When cubic RbPbCl₃ (at a pressure of 1 GPa) is calculated with HSE06@PBE, the theoretical lowest direct bandgap is 2.424 eV. We ran SevenNet-l3i5 (machine-learned potential) on lithium indium selenide (LiInSe₂) in P-4m2, No. 115 and found that its bulk elastic modulus is 31 GPa. We ran PBE+U on strontium iron vanadium oxide (Sr₃FeVO₇) in I4mm, No. 107 and found that its net spin moment is 0.0 μ_B/atom. We ran PET-OMAD-S (machine-learned potential) on GeSc₂Se₂Te₂ in Imm2, No. 44 ([001] axis strained uniaxially by -3.6%) and found that its V/N is 25 A^3/atom. When the Li-Ag-Zn-Pb compound Li₂Ag₄ZnPb in R-3m, No. 166 is calculated with DFT (PBE), the ΔEf is -0.2 eV/atom. When rhombohedral GeTe ((0001) biaxial strain, ε = +1.6%) is calculated with DFT (PBE), the frequency of the lowest Γ-point optical mode (negative values denote imaginary frequencies) is 73.47 cm⁻¹. We ran DFT (PBEsol) on ZrNb₅CN₅ in P4mm, No. 99 and found that its lattice parameter a is 3.126 Å, its c-axis lattice parameter is 13.29 Å, its mass density is 8.159 g/cc, its mean nearest-neighbour distance is 2.171 Å, its minimum first-shell distance around C is 2.118 Å and its largest C–ligand distance in the first coordination shell is 2.210 Å. When thallium cobalt chromium fluoride (Tl₂CoCrF₇) in Imma, No. 74 is calculated with PBE+U, the V/N is 16 A^3/atom. When yttrium nickel carbide (YNiC₂) in Amm2, No. 38 ((001) biaxial strain, ε = -2%) is calculated with DFT (PBEsol), the V/N is 12 A^3/atom. We ran DFT (PBE) on ordered Sc₀.₅In₀.₅N in R-3m, No. 166 and found that its frequency of the lowest Γ-point optical mode (negative values denote imaginary frequencies) is 124.1 cm⁻¹, its relative permittivity εr (electronic contribution, averaged over directions) is 9.232, its long-wavelength index of refraction (isotropic average) is 3.038 and its birefringence Δn (ne − no) is -0.073. When ceria (CeO₂) ((111) biaxial strain, ε = -1%) is calculated with MS2 (remark: doubtful), the direction-averaged hole mass mh (harmonic mean) is 1.354 m0. When GeSi₄C in P3m1, No. 156 is calculated with DFT (PBEsol), the ΔEf is 0.3 eV/atom. When CdGeSi₂O₇ in C2, No. 5 is calculated with SevenNet-0 (machine-learned potential), the Hill-averaged shear modulus GH is 60.37 GPa, the isotropic Young's modulus in the Voigt–Reuss–Hill (VRH) scheme is 160.2 GPa, the Poisson's ratio from the Hill-averaged bulk and shear moduli is 0.327, the longitudinal wave speed cL in a polycrystal is 7.033 km/s, the polycrystalline transverse sound velocity is 3.570 km/s and the Debye temperature from elastic constants is 531.5 K. When hcp Os ([11-20] axis strained uniaxially by -1%) is calculated with DFT (LDA), the theoretical Eg is 0.0 eV. Measurements on unstrained Os (P63/mmc) find a band gap of 0 eV (a metal, no gap). When phi-AgIn₂ is calculated with SevenNet-0 (machine-learned potential), the V/N is 24 A^3/atom. Experiment gives it a volume of 22.17 Å³/atom (diffraction). When hexagonal MoP ((10-10) biaxial strain, ε = +1%) is calculated with DFT (PBE), the V/N is 15 A^3/atom. In experiments on unstrained MoP (P-6m2), the volume is 14.35 Å³/atom (diffraction).